Computed values

Crystal, Space group, System, Theory, Remark, Result, measured
zinc germanium nitride, Pna21, "temperature: 300, mass of: Ge, mass: 65.4", "Boltzmann equation in PET-MAD, on a structure that the potential relaxed and DFT didn't, with Ge's mass set to 65.4", -, "share of the lattice thermal conductivity that is tunnelling between modes at 300 K by the Boltzmann equation in a learned potential, with one element's mass changed 0.35 %; share of the heat-carrying phonons' scattering that is by four-phonon collisions at 300 K by the Boltzmann equation in a learned potential, with one element's mass changed 4.0 %; free path beyond which half of the heat is carried at 300 K by the Boltzmann equation in a learned potential, with one element's mass changed 431.7 nm; lattice thermal conductivity along a at 300 K by the Boltzmann equation in a learned potential, with one element's mass changed 63.42 W/(m K); lattice thermal conductivity along b at 300 K by the Boltzmann equation in a learned potential, with one element's mass changed 59.89 W/(m K); lattice thermal conductivity along c at 300 K by the Boltzmann equation in a learned potential, with one element's mass changed 67.78 W/(m K)", -
Mg3ZnO4, Pm-3m, -, r2SCAN, -, electronic permittivity by r2SCAN 3.43, -
In3Mg3Pb3Na2KSe12, Imma, spin-unpolarized, r2SCAN, -, volume 24.8 Å³/atom, -
PtSr4As2, I-42d, -, r²SCAN+rVV10, -, magnetic moment 0.00 μB/atom, -
Fe3MnO5, Cmcm, -, r²SCAN+U, -, free path beyond which half of the heat is carried at 300 K by the Boltzmann equation in r2SCAN+U 16.1 nm; share of the heat-carrying phonons' scattering that is by four-phonon collisions at 300 K by the Boltzmann equation in r2SCAN+U 9.0 %, -
(110) Sn2Pt2HfLu surface, I-42d, -, r2SCAN, -, surface energy 1.59 J/m2, -
RhAlSr2O6, Fm-3m, -, PBEsol, -, calculated band gap 0.00 eV, -
ordered W0.5Mo0.5Se2, P-6m2, carriers: holes, "a thermal average over PBEsol's bands (fitted to HSE06's, with spin-orbit coupling)", -, holes' conductivity mass on HSE06's bands 0.524 mₑ, -
zinc sulphide, F-43m, temperature: 300, "Boltzmann equation in PET-MAD, on a structure that the potential relaxed and DFT didn't", -, share of the lattice thermal conductivity that is tunnelling between modes at 300 K by the Boltzmann equation in a learned potential 1.00 %; share of the heat-carrying phonons' scattering that is by four-phonon collisions at 300 K by the Boltzmann equation in a learned potential 23.0 %; free path beyond which half of the heat is carried at 300 K by the Boltzmann equation in a learned potential 411.7 nm; lattice thermal conductivity along a at 300 K by the Boltzmann equation in a learned potential 44.33 W/(m K); lattice thermal conductivity along b at 300 K by the Boltzmann equation in a learned potential 44.33 W/(m K); lattice thermal conductivity along c at 300 K by the Boltzmann equation in a learned potential 44.33 W/(m K), "thermal conductivity = 27 W/(m K) (m-ZnS grade), thermal conductivity = 27 W/(m K) (300 K)"
Be3Hg2Se3, Pmm2, -, r²SCAN+rVV10, -, volume 20.4 Å³/atom, -
Co16Zr3Lu5, P-43m, -, r2SCAN, -, shear modulus 37 GPa; Young's modulus 101 GPa, -
Ni3As, I-4, -, PBEsol, -, magnetic moment 0.00 μB/atom, -
Ba2Na2O, P63/mmc, -, r2SCAN, -, width of the clear window above the lowest plasmon 0.48 eV; width of the hyperbolic range of photon energy 0.00 eV; chroma C* 6; lightness L* 78; redness a* 2; yellowness b* 6, -
BiCs4Sb3, P21, -, r2SCAN, -, volume 49.2 Å³/atom, -
Fe5Si3, Cmmm, -, revTPSS, -, formation energy -0.52 eV/atom, Fe5Si3 (P63/mcm): formation enthalpy = -245 kJ/mol (298 K)
ZnCdPrKS4, P3m1, -, HSE06, 4f levels left out, calculated band gap 2.92 eV, -
HgAg2GeTe2S2, C2, -, G₀W₀@r²SCAN, -, "complexity factor of the holes by G0W0 0.9; hole mass by G0W0, in the lightest direction 0.37 mₑ; hole mass by G0W0, in the heaviest direction 1.47 mₑ; assured complexity factor of the holes by G0W0 0.9; assured density-of-states mass of the holes by G0W0 0.49 mₑ", -
AgIn, Pm-3m, -, r²SCAN+rVV10, -, calculated band gap 0.00 eV, -
barium iodate, C2/c, -, DD-r²SCANH with spin-orbit coupling, -, excess of the least direct gap over the band gap by DD-r2SCANH 0.13 eV, -
Al2ReMo2VNb2, C2, -, r2SCAN, -, volume 15.4 Å³/atom, -
Pt6AsS11, P2/m, -, r2SCAN, -, free path beyond which half of the heat is carried at 300 K by the Boltzmann equation in r2SCAN 166.9 nm; share of the heat-carrying phonons' scattering that is by four-phonon collisions at 300 K by the Boltzmann equation in r2SCAN 6.0 %, -
Ag5Te4, Pmm2, -, r2SCAN, -, "spin polarisation of the current, negative for the minority spin 0.00 %; lowest plasma frequency of any direction 2.72 eV; highest plasma frequency of any direction 3.93 eV; resistivity times mean free path 20.4 10⁻¹⁶ Ω m²; resistivity times mean free path, along the best axis 16.5 10⁻¹⁶ Ω m²; resistivity times mean free path, along the worst axis 31.7 10⁻¹⁶ Ω m²", -
VCu2LiSe4, P-42m, -, r2SCAN, -, volume 22.3 Å³/atom, -
AlTi3Nb2N3, P4/mmm, spin-orbit: if heavy, r2SCAN, -, "logarithmic mean energy of the phonons that couple in r2SCAN, with any correction for spin-orbit coupling 24.9 meV; London penetration depth without defects 51 nm; coherence length without defects in r2SCAN, with any correction for spin-orbit coupling 102 nm; spread of the superconducting gap over the Fermi surface in r2SCAN, with any correction for spin-orbit coupling 77 %; product of λ and the phonons' mean square energy in r2SCAN, with any correction for spin-orbit coupling 702 meV²", -
SnBaO2, P21/c, -, r2SCAN, -, volume 19.8 Å³/atom, -
Mg4Pd3Cu, Im-3m, -, r2SCAN, -, density 6.36 g/cm³; energy above competing phases 20 meV/atom; cohesive energy 3.43 eV/atom; states at Fermi level 0.36 per eV per atom, -
Ir2MgSe4, Fd-3m, -, r2SCAN, -, density 7.96 g/cm³; energy above competing phases 51 meV/atom; cohesive energy 4.36 eV/atom, -
thorium(IV) nitride, I-43d, -, r2SCAN, -, volume 15.9 Å³/atom, Th3N4 (R-3m): volume = 16.96 Å³/atom (diffraction)
Cs2Rb3KTa2O8, R3, -, "PBE0, of the electrons alone, at long wavelengths", -, refractive index 1.567; birefringence 0.013, -
Ru7Ta, P-6m2, -, r2SCAN, -, bulk modulus 313 GPa, -
ordered Ge0.125Si0.875C, P-4m2, carriers: electrons, "PBEsol, with HSE06's band energies", -, "acoustic phonons' share of the electrons' resistance, to the nearest 5% 30 %; electrons' density-of-states mass on HSE06's bands 0.48 mₑ", -
ThRu2Os2As10P2, C2/m, temperature: 300, Boltzmann equation in r²SCAN, -, "mean lattice thermal conductivity at 300 K by the Boltzmann equation in r2SCAN 5.49 W/(m K); lattice thermal conductivity in its worst direction at 300 K by the Boltzmann equation in r2SCAN 5.03 W/(m K); ratio of the best direction's lattice thermal conductivity to the worst's at 300 K by the Boltzmann equation in r2SCAN 1.17; mean width of the phonons, as a share of their frequency, at 300 K by the Boltzmann equation in r2SCAN 0.65 %; share of the lattice thermal conductivity that is tunnelling between modes at 300 K by the Boltzmann equation in r2SCAN 2.78 %", -